DFT results

HISS gives CdZn2S2Se in C222 (+0.5% biaxial strain in the (001) plane) a calculated lowest direct band-gap energy E_dir of 2.387 eV, a strain-induced change in total energy of 0.386 meV atom⁻¹ and an average in-plane stress (σxx + σyy)/2 (tensile > 0) of 0.611 GPa.
rev-vdW-DF2 predicts that tetragonal CsKRb2Li4Te4 in I4mm (+0.75% (001) biaxial strain) has a calculated lowest direct band-gap energy E_dir of 2.187 eV.
mTASK gives trigonal Cd6SSe4Te in P3m1 a calculated lowest direct band-gap energy E_dir of 1.504 eV.
mBEEF predicts that tetragonal KGaO2 in I-42d has a calculated lowest direct band-gap energy E_dir of 3.875 eV.
DFT-HSE06 gives cubic Mg2Ge a calculated lowest direct band-gap energy E_dir of 1.765 eV. In the lab, it shows a smallest direct gap of 1.6 eV (fluorite, Γ15 to Γ1 transition, from optical spectra).
DFT-HSE06 predicts that Cu2ZnSnSe4 in I-42m (-1.6% uniaxial strain along [110]) has a calculated lowest direct band-gap energy E_dir of 0.691 eV, a strain-induced change in total energy of 1.584 meV atom⁻¹ and a uniaxial tensile stress (negative in compression) of -1.334 GPa. Measurements on unstrained Cu2ZnSnSe4 (tetragonal (kesterite or stannite), I-4) find a band gap of 0.95 eV (300 K, spectroscopic ellipsometry).
DFT-HSE06 gives Sr2LuPO6 in Fm-3m (started as Fm-3m) a calculated lowest direct band-gap energy E_dir of 6.669 eV.
r2SCANh gives 1T-HfS2 in P-3m1 a calculated lowest direct band-gap energy E_dir of 2.820 eV.
DFT-HSE06 predicts that tetragonal KRbO in P4/nmm has a calculated lowest direct band-gap energy E_dir of 2.643 eV.
GW (G₀W₀@HSE06) gives monoclinic KRbAl2Se4 in Pm (same cell size and shape as KRbAl2S4) a calculated lowest direct band-gap energy E_dir of 4.987 eV.
DFT-HSE06 predicts that CdZnSSe in Pmm2 (+2.4% biaxial strain in the (001) plane, other dimensions held) has a calculated lowest direct band-gap energy E_dir of 1.899 eV. Measurements on Cd0.5Zn0.5S0.5Se0.5 (wurtzite, P63mc) find a band gap of 2.43 eV (film, 300 K, optical transmission).
DFT-HSE06 gives rhombohedral Si5Ge3Sn2 in R3m (at 4 gigapascals) (remark: doubtful) a calculated lowest direct band-gap energy E_dir of 0.314 eV.
DD-r2SCANH predicts that trigonal MgZn3Se3Te in P3m1 has a calculated lowest direct band-gap energy E_dir of 1.965 eV.
r2SCAN+D3(BJ) predicts that rhombohedral ZnIn2HfO6 in R3 has a calculated lowest direct band-gap energy E_dir of 3.055 eV.
M06-HF predicts that cubic MgZn3S4 in P-43m (-1.5% (001) biaxial strain) has a calculated lowest direct band-gap energy E_dir of 8.472 eV. Experiment gives Zn0.75Mg0.25S (alloy, P63mc) a band gap of 3.95 eV (film, 300 K, optical transmission).
GW (G₀W₀@PBE) gives Li7TaO6 in R3 (-1.2% uniaxial strain along [0001]) a calculated lowest direct band-gap energy E_dir of 6.972 eV.